First-principles data

PBEsol run on GaI2 (gallium diiodide) [C2, no. 5], Br(I) center (site 2 of 2), 1 in 16 finished: theoretical largest eigenvalue gap in the neighborhood of the Fermi level = 2.240 eV, theoretical electronic gap between occupied and empty levels = 2.240 eV
LDA run on (100) CaB2C2 surface [I4/mcm, no. 140], 5.3 Å film (remark: doubtful: it includes the strain energy of another functional's geometry) finished: surface energy σ = 2.7 J/m²
PET-MAD-S 1.6 (machine-learned potential) run on CsPo [P63/mmc] finished: Hill-averaged shear modulus GH = 4.93 GPa, aggregate Young's modulus Y (VRH) = 13.07 GPa, second-order elastic constant C11 = 15.57 GPa, second-order elastic constant C12 = 12.53 GPa, second-order elastic constant C13 = 3.20 GPa, second-order elastic constant C33 = 49.14 GPa
PBEsol run on Ba2SrMnS5O [I4mm] finished: density of states within about 0.4 eV of the Fermi energy = 0.655 states/eV per atom, spin polarisation in the vicinity of the Fermi level = 29.65 %
LDA run on GaAl2P3 [P21, no. 4], Hg(Ga) center, 1 in 4 finished: theoretical largest eigenvalue gap in the neighborhood of the Fermi level = 1.319 eV, theoretical electronic gap between occupied and empty levels = 0.000 eV
PBEsol+DMFT run on TaMo10 [C2/m, no. 12] finished: theoretical band gap = 0.0 eV
HSE06 run on Ba2LaRuO6 [P-1] (remark: not the ground state) finished: theoretical electronic gap between occupied and empty levels = 2.215 eV, largest local spin magnetic moment μ_spin = 2.193 Bohr magnetons [experiment: ordered moment 1.96 μB (powder, for Ru, neutron diffraction)]
HSE06 run on SrCoGa5 [P4/mmm] finished: density of states within about 0.4 eV of the Fermi energy = 0.316 states/eV per atom
optPBE-vdW run on ZrSn3Se8 [P2/m, no. 10], Al(Sn) center (site 1 of 2), 1 in 9 finished: density of states within about 0.4 eV of the Fermi energy = 0.409 states/eV per atom
r2SCANh run on ZnGeSbAs [I212121] finished: theoretical band gap = 0.6 eV
HSE06 run on (100) ordered In0.4Ga0.6As0.2Sb0.8 surface [Imm2, no. 44], 8.7 Å film finished: theoretical minimum direct band gap = 1.151 eV
r²SCAN run on (0001) Ni6Ga8Al surface [R-3, no. 148], 9.7 Å film finished: avg. NN distance rNN = 2.400 Å, film thickness t from the outermost nuclear positions = 8.134 Å, shortest interatomic distance = 2.395 Å